Calculated properties

Experimentally, unstrained WSi2 (I4/mmm) has a volume of 13.48 Å³/atom (diffraction). When tetragonal WSi<sub>2</sub> in I4/mmm (-0.5% biaxial strain in the (100) plane) is calculated with revPBE, the volume is 13.7 Å³ per atom. We ran DFT (PBEsol) on Ba<sub>2</sub>ScTaO<sub>6</sub> in P4/mmm (P4/mmm order with 67% unlike pairs) and found that its shear modulus (Hill average) is 100.4 GPa, its Young's modulus (Hill average) is 248.9 GPa, its highest zone-centre vibration of the computed cell is 823.0 cm⁻¹, its energy relative to the Pmm2 order is -34.06 meV/atom, its Poisson's ratio (Hill average) is 0.240 and its longitudinal speed of sound in a polycrystal is 6.397 km/s. When CsCl-type MgPd (+1% uniaxial strain along [001]) is calculated with AM05 (remark: doubtful), the mean Fermi velocity is 6.491 10⁵ m/s. We ran DFT (PBE) on ordered Hf<sub>0.25</sub>Zr<sub>0.75</sub>O<sub>2</sub> in P-4m2 (+3.6% uniaxial strain along [001]) and found that its volume is 11.8 Å³ per atom. When In<sub>4</sub>Sb<sub>3</sub>I<sub>3</sub> in P2/m (-0.75% biaxial strain in the (001) plane) is calculated with WC, the calculated band gap is 0.00 eV. Measurements on unstrained GaN (P63mc) find a volume of 11.52 Å³/atom (diffraction). When zinc-blende GaN (-1.5% uniaxial strain along [111]) is calculated with PET-MAD-S 1.6 (machine-learned potential), the volume is 11.3 Å³ per atom. When ordered Hf<sub>0.25</sub>Zr<sub>0.25</sub>Ti<sub>0.5</sub>O<sub>2</sub> in Cm (+1.12% shear strain between [010] and [100]) is calculated with GLLB-SC (remark: doubtful), the mean electron effective mass is 2.86 electron masses. We ran RPBE on Cs<sub>2</sub>SnCl<sub>6</sub> in Fm-3m (at 1 GPa) and found that its mean electron effective mass is 0.53 electron masses.